First-principles data

formula & symmetry & functional & cell volume per atom [Å³ per atom] & lab value \\
\hline
Zr3Rh3Al & Cmcm & r2SCAN meta-GGA & 18.0 & - \\
W11MoO36 & Pmmm & r2SCAN+U & 14.9 & - \\
ScMg2Zn & I4/mmm & r2SCAN meta-GGA & 20.1 & - \\
MgV2O5 & Cmcm & r2SCAN+U+rVV10 & 12.5 & - \\
Mg5Cd2In5 & C2/m & r2SCAN meta-GGA & 22.9 & - \\
PbGeO4 & I-4 & r2SCAN meta-GGA & 18.7 & - \\
HfCrB4 & Cmmm & DFT (PBEsol) & 8.7 & - \\
La3Ge2Cl & Immm & r2SCAN meta-GGA & 29.7 & - \\
MgZr5N6 & P-3m1 & r2SCAN+rVV10 & 11.8 & - \\
AgZnGaS3 & Cm & r2SCAN meta-GGA & 20.9 & - \\
Tm2Au2In & P4/mbm & r2SCAN meta-GGA & 22.3 & - \\
ScGe3Te6 & P21/m & r2SCAN+rVV10 & 29.2 & - \\
Y3PtO & Cmcm & r2SCAN meta-GGA & 20.7 & - \\
YBi3Te6 & R3m & HSE06+D3 & 32.4 & - \\
defect chalcopyrite HgGa2S4 & - & r2SCAN meta-GGA & 22.9 & volume 22.21 Å³/atom (diffraction) \\
Ca5Au2 & C2/c & r2SCAN meta-GGA & 31.7 & volume 31.50 Å³/atom (diffraction) \\
In3AlO6 & Ia-3 & HSE06 hybrid DFT & 11.9 & - \\
Bi6IO12 & R-3 & r2SCAN+rVV10 & 15.6 & - \\
MgZn2P2 & P-3m1 & r2SCAN+rVV10 & 17.1 & - \\
Gd2HgS4 & Fd-3m & r2SCAN meta-GGA & 26.2 & - \\
YMg4Pd & Cmcm & r2SCAN meta-GGA & 22.7 & - \\
Li2MgSi & P-43m & r2SCAN meta-GGA & 16.0 & - \\
MnTi2S6 & P-3m1 & HSE06 hybrid DFT & 21.9 & - \\
Li2Sn2S3 & C2/m & r2SCAN+rVV10 & 23.6 & - \\
GdZnIn2 & C2/m & r2SCAN meta-GGA & 23.2 & - \\
Yb2V2O7 & Fd-3m & r2SCAN meta-GGA & 11.1 & - \\
Ba8CuIn2 & C2/m & r2SCAN+rVV10 & 43.4 & - \\
Ag2ZnSiTe4 & I-42m & HSE06+D3 & 28.5 & - \\
CdZn4Se4S & I-4 & HSE06 hybrid DFT & 23.5 & - \\
Ta3AlC2 & P63/mmc & r2SCAN meta-GGA & 13.2 & volume 13.18 Å³/atom (293 K, diffraction) \\
Li4Mn3O8 & R-3m & r2SCAN+U & 9.2 & - \\
Ba2MnZn2Sb2O2 & I4/mmm & r2SCAN meta-GGA & 21.6 & - \\